Computed values

| Formula | Space group | Case | Functional | Remark | Result | observed |
|---|---|---|---|---|---|---|
| Cu16CdGa15Se16S15At | P1 | - | GGA-PBEsol | - | shear modulus 32 GPa; elastic modulus (E) 83 GPa | - |
| MgFe2Ir2 | P4/nmm | - | r²SCAN | - | mass per unit volume 11.93 g/cm3; decomposition energy ΔE_d (compound minus competing phases) 55 meV/atom; cohesive energy (E_coh) 5.27 eV atom⁻¹; DOS(E_F) 0.42 per eV per atom | - |
| Ca2Fe6O11 | R32 | - | r2SCAN+U | - | calculated E_g 1.54 eV | - |
| Ni7CuGe2Si2 | P-62m | - | r²SCAN | - | mass per unit volume 8.13 g/cm3; decomposition energy ΔE_d (compound minus competing phases) 21 meV/atom; cohesive energy (E_coh) 4.82 eV atom⁻¹; DOS(E_F) 0.16 per eV per atom | - |
| Ti3Co4Ga | R-3m | - | r²SCAN | - | maximum on-site magnetic moment 1.29 Bohr magnetons; magnetisation μ_0M 0.34 T; absolute value of the spin polarization at E_F 100 %; lowest energy among non-FM spin configurations, referenced to FM 67 meV per magnetic atom | - |
| (10-10) wurtzite boron monoarsenide surface | - | - | r²SCAN | - | specific surface energy 1.25 J/m² | - |
| (201) TiV2O4 surface | Cmmm | - | RPBE | - | N adsorption energy (RPBE) 0.15 eV | - |
| Li4CaMo3O12 | P2/c | - | r²SCAN | - | mass per unit volume 4.22 g/cm3; decomposition energy ΔE_d (compound minus competing phases) 56 meV/atom; cohesive energy (E_coh) 5.36 eV atom⁻¹ | - |
| Hf5ZrN4 | Pmmm | - | r²SCAN | - | mean atomic volume 14.1 Å^3/atom | - |
| (10-12) InTi4N3 surface | P6_3/mmc | - | r²SCAN | - | vacuum work function 3.28 eV | - |
| BiGaO3 | I4/m | - | r²SCAN | - | shear modulus 32 GPa; elastic modulus (E) 82 GPa | - |
| (113) HfZrRu4Si2 surface | P4/mmm | - | r²SCAN | - | specific surface energy 2.49 J/m² | - |
| (010) Y2PdN surface | Cmcm | - | LDA | - | specific surface energy 1.46 J/m² | - |
| Ta5C4N | P6_3/mmc | H(i) | r²SCAN | - | binding energy for single-H insertion -1.73 eV; relaxation volume Ω_rel of an interstitial hydrogen atom 2.5 Å3; difference in total cell magnetic moment (with minus without one interstitial H atom) 0.00 Bohr magnetons | - |
| Ba3Mo2O9 | R-3c | - | a learned potential, harmonic, on a structure that the potential relaxed and DFT didn't | - | MLIP-predicted lowest ω_opt(Γ) (< 0 if imaginary) 70 1/cm; highest zone-centre mode wavenumber from an ML force field neglecting LO/TO splitting 850 1/cm; lowest vibrational wavenumber among modes that double the unit cell (machine-learned force field, negative when imaginary) 43 1/cm; imaginary soft-mode frequency from an ML potential (most negative value, 0 if none) 0 1/cm; highest phonon wavenumber calculated with a machine-learning force field 854 1/cm; first moment of the normalised phonon DOS from a machine-learned potential 329 1/cm | - |
| Hf5Al3C | P6_3/mcm | - | r²SCAN | - | elongation of the Wulff polyhedron 1.07; Wulff shape flatness 1; Wulff area fraction of the main facet family 32 %; ⟨γ⟩_Wulff 2.00 J/m²; ΔE_f (5 nm particle) -0.246 eV atom⁻¹; sphericity Ψ of the equilibrium particle shape 0.97 | - |
| PbLa3Sb4S12 | P1 | (100) surface | r2SCAN+rVV10 | - | specific surface energy 0.48 J/m² | - |
| Cs4PdTe2Br2 | Cmmm | (110) surface | r2SCAN+rVV10 | - | ionisation energy 3.85 eV | - |
| Ac2O3 | P42/nmc | - | HSE | - | mean atomic volume 20.3 Å^3/atom | Ac2O3 (P-3m1): volume 18.16 Å³/atom (diffraction) |
| Be22Al3Si24P47 | P2 | - | LAK | - | mean atomic volume 17.2 Å^3/atom | - |
| SbO(AsO4) | P212121 | - | HSE | - | calculated minimum direct band gap 4.11 eV; calculated E_g (with SOC) 4.09 eV | - |
| Li2MgHfZrN4 | P2/c | start: r²SCAN | G0W0 from r2SCAN | - | lowest direct r2SCAN+G0W0 bandgap 2.72 eV; lowest direct bandgap relative to the fundamental bandgap (one-shot GW from r2SCAN) 0.13 eV | - |
| NaNiCoO4 | C2/m | - | r2SCAN+U+rVV10 | - | formation energy from the elements -1.20 eV atom⁻¹ | - |
| (12-32) Sc2MoAl3 surface | R-3m | - | r²SCAN | - | specific surface energy 1.86 J/m² | - |
| Ba3Ge4Se | Pnma | temperature: 700, phases: crystal | r²SCAN | - | volume of the crystal at 700 K from ab initio molecular dynamics 33.26 Å^3/atom | - |
| ThTaN3 | Pnma | (100) surface | GGA-PBEsol | - | ionisation energy 5.20 eV | - |
| (210) HgGa2O4 surface | Fd-3m | - | r²SCAN | may be polar | specific surface energy 1.10 J/m² | - |
| HfPd2Pt6 | P6_3/mcm | - | r²SCAN | - | net magnetic moment μ 0.00 μB per atom | - |
| orthorhombic divanadium pentoxide | Pmmn | - | r2SCAN+U | - | calculated minimum direct band gap 2.57 eV | smallest direct gap 2.3 eV (powder, diffuse reflectance) |
| NiAs-type scandium monotelluride | - | - | r2SCAN+rVV10 | - | mass per unit volume 5.64 g/cm3; decomposition energy ΔE_d (compound minus competing phases) -15 meV/atom; cohesive energy (E_coh) 4.70 eV atom⁻¹; DOS(E_F) 0.68 per eV per atom | density 5.65 g/cm³ (hexagonal, 298 K) |
| Cd14SnTe16 | P-42m | - | r2SCAN+rVV10 | - | bulk elastic modulus 38 GPa | - |
| Al2Ge2O7 | C2/c | - | r²SCAN | - | bulk elastic modulus 121 GPa | - |